Simulation summary

Task: estimate the DFT-PBEsol result for Al₃As₂P (P3m1) (+2% uniaxial strain parallel to [1-100]).
Answer: softest optical mode frequency at q = 0 (negative if unstable) 64.41 cm^-1, lattice thermal conductivity at 300 K, averaged over x, y and z 45.37 W m-1 K-1, basal-plane (⊥ c) lattice thermal conductivity at T = 300 K 50.56 W m-1 K-1, lattice thermal conductivity parallel to c (300 K) 34.98 W m-1 K-1 and κ_l,avg (300 K, no isotope scattering) 45.37 W m-1 K-1

Q: What does PET-OMAD-S+D3(BJ) (machine-learned potential) give for N₆Zn (P2₁/c) (+1.5% uniaxial strain parallel to [010])?
A: The cell volume per atom is 13 Å^3/atom.

Task: estimate the PET-OMat-S+D3(BJ) (machine-learned potential) result for AsMg₄P₂Rb (P4/mmm) (+2.4% uniaxial strain parallel to [100]).
Answer: softest optical mode frequency at q = 0 (negative if unstable) 44.62 cm^-1

Q: What does DFT-r2SCAN give for TiWVC3 (P3m1) (+0.5% biaxial strain in the (10-10) plane)?
A: The c lattice constant is 7.464 angstrom, the D_calc is 8.944 g/cm³, the mean distance to the closest neighbouring atom is 2.131 angstrom, the minimum first-shell distance around W is 2.160 angstrom, the maximum distance from W to its first-shell neighbors is 2.169 angstrom and the ε_⊥ (normal to the (10-10) plane) is -0.288 %.

Q: What does DFT-r2SCAN give for BF₅LiNa (C2/c)?
A: The m_e* is 0.66 m_0.

Q: What does PET-MAD-S 1.6 (machine-learned potential) give for CuIr₂Ta (I4/mmm)?
A: The formation energy from the elements is -0.5 eV atom⁻¹.

Q: What does DFT-PBEsol give for AlHfNaO₆Pb (R3)?
A: The cell volume per atom is 12 Å^3/atom.

Task: estimate the DFT-PBEsol result for MgNi₃S₄ (P-43m).
Answer: density of electronic states g(E) within roughly 0.2 eV on either side of the Fermi level 0.810 states/eV per atom

Q: What does DFT (LDA) give for MgO₃Sn (R32)?
A: The theoretical direct gap E_g,dir is 2.557 eV.

Task: estimate the MACE-MPA-0 (machine-learned potential) result for Co₂CuTa₂V (C2/m).
Answer: bulk elastic modulus 192 GPa

Task: estimate the DFT-PBEsol result for TiHg (P4/nmm).
Answer: softest optical mode frequency at q = 0 (negative if unstable) 39.21 cm^-1

Q: What does BLYP give for cubic BaFeO₃ (Pm-3m)?
A: The cell volume per atom is 13 Å^3/atom.
Measurements on BaFeO3 (R3m) find a volume of 13.08 Å³/atom (293 K, diffraction).